Calculated properties

We ran PET-OMAD-S (machine-learned potential) on Y3ScAs3S [Amm2] and found that its shear sound speed (polycrystalline) is 3.193 km/s and its Debye temperature derived from elastic moduli is 376.4 K. We ran PET-OMat-S (machine-learned potential) on MAX-phase Mo2GaC (+2% uniaxial deformation along [1-100]) and found that its volume per atom is 13.6 Å³ per atom. When BaRhIrGa2 [I-4m2] is calculated with PBEsol (remark: doubtful), the free-carrier plasma energy in the c direction is 2.615 eV and the c-axis resistivity scaling figure of merit (ρ_0λ) is 30.02 10⁻¹⁶ Ω m². When LuTiSbO6 [P312] is calculated with HISS, the calculated bandgap energy is 5.44 eV. We ran SevenNet-l3i5 (machine-learned potential) on YMoSi [P4/nmm] and found that its bulk modulus B_0 is 84 GPa. When Ti2ZnGa [I4/mmm] is calculated with mBEEF, the DOS near E_F (about ±0.2 eV) is 0.809 states/eV per atom and the ⟨v_F⟩ is 3.294 10⁵ m/s. When Zr2Se [P-3m1] is calculated with HSE12s (remark: without LO-TO splitting), the highest optical phonon frequency at Γ is 236 cm^-1. When omeiite (OsAs2) is calculated with LAK, the volume per atom is 17.6 Å³ per atom. As measured, it has a volume of 16.66 Å³/atom (298 K, diffraction). When Y3Pt2Zn [P4/mmm] is calculated with PBEsol, the lowest zone-center optical phonon frequency (negative if imaginary) is 60.69 cm^-1. We ran PBEsol+DMFT on Ba2Au2CoO2Se2 [I4/mmm] (on the lattice of Ba2Ag2CoO2Se2) and found that its largest lasting magnetic moment of any d shell in the paramagnetic regime is 2.857 μ_B and its largest instantaneous d-shell moment m_inst is 2.896 μ_B. We ran MS0 on ScBiAs2Se4Te2 [Cm] (remark: doubtful: it includes the strain energy of another functional's geometry) and found that its mixing energy relative to ScAs3Se4Te2 and ScBi3Se4Te2 in the Cm structure is 4.591 meV/atom. We ran HISS+SOC on wurtzite cadmium(II) sulfide (-2.25% uniaxial deformation along [1-100]) and found that its lowest zone-center optical phonon frequency (negative if imaginary) is 45.93 cm^-1. When Mn2AlPd9 [P-3m1] is calculated with BEEF-vdW, the net magnetic moment μ is 0.75 Bohr magnetons per atom. When NaRhS2 [P-3m1] (+1% uniaxial strain along [11-20]) is calculated with PBEsol, the lowest zone-center optical phonon frequency (negative if imaginary) is 122.5 cm^-1. We ran r²SCAN on Hg3Zn2S5 [Imm2] and found that its heat of formation is -0.52 eV per atom. When InPbO3 [P-31m] is calculated with MACE-MPA-0 (machine-learned potential), the lowest zone-center optical phonon frequency (negative if imaginary) is -52.00 cm^-1. We ran PBEsol on potassium telluride [P4/nmm] and found that its volume per atom is 40.0 Å³ per atom. As measured, K2Te (Fm-3m) has a volume of 45.15 Å³/atom (diffraction). When CuNi2Sn [P4/mmm] is calculated with RPA@r2SCAN (remark: doubtful: the cell and its end members may not have kept one structure), the mixing energy relative to Ni3Sn and Cu3Sn in the Pm-3m structure is -5.745 meV/atom. We ran HSE06 on CsRb3Sr2Ca2As4 [Fmm2] (pressure: 1.5 GPa) and found that its calculated bandgap energy is 1.93 eV. We ran r²SCAN on VAu [P4/nmm] (remark: without LO-TO splitting) and found that its highest optical phonon frequency at Γ is 284 cm^-1. We ran WC on SrPt2Hg3 [P6/mmm] and found that its DOS near E_F (about ±0.2 eV) is 0.410 states/eV per atom. When KBaTi2O6 [Pmm2] is calculated with PBEsol, the lowest zone-center optical phonon frequency (negative if imaginary) is 31.45 cm^-1, the electron-phonon coupling parameter is 0.230 and the electron MFP at 300 K is 3.925 nm. When AlB2-type calcium disilicide [P6/mmm] (pressure: 10 GPa) is calculated with HISS, the lowest zone-center optical phonon frequency (negative if imaginary) is -48.46 cm^-1. We ran MACE-MPA-0 (machine-learned potential) on MnP-type platinum silicide (-2% uniaxial deformation along [001]) and found that its volume per atom is 15.1 Å³ per atom. Measurements on unstrained PtSi (Pnma) find a volume of 14.95 Å³/atom (diffraction).